DFT results

Q: What does PET-MAD-S 1.6 (machine-learned potential) give for InGa₅As₂Sb₄ [P3m1, No. 156] (remark: without LO-TO splitting)?
A: The highest-frequency Γ mode without LO–TO splitting is 256 cm-1.

Task: estimate the bond-order (force field) result for Cd₂SeTe [P3m1, No. 156] (under biaxial strain of -3% in the (0001) plane) (remark: without LO-TO splitting).
Answer: highest-frequency Γ mode without LO–TO splitting 222 cm-1

Task: estimate the MACE-MPA-0+D3(BJ) (machine-learned potential) result for LaLuS₃ [P2₁/m, No. 11] (remark: without LO-TO splitting).
Answer: highest-frequency Γ mode without LO–TO splitting 336 cm-1

Task: estimate the r2SCAN+rVV10 result for AlN [P-6m2] (remark: without LO-TO splitting).
Answer: highest-frequency Γ mode without LO–TO splitting 880 cm-1
As measured, AlN (F-43m) has a highest zone-centre phonon of 646 cm⁻¹ (film, infrared spectroscopic ellipsometry).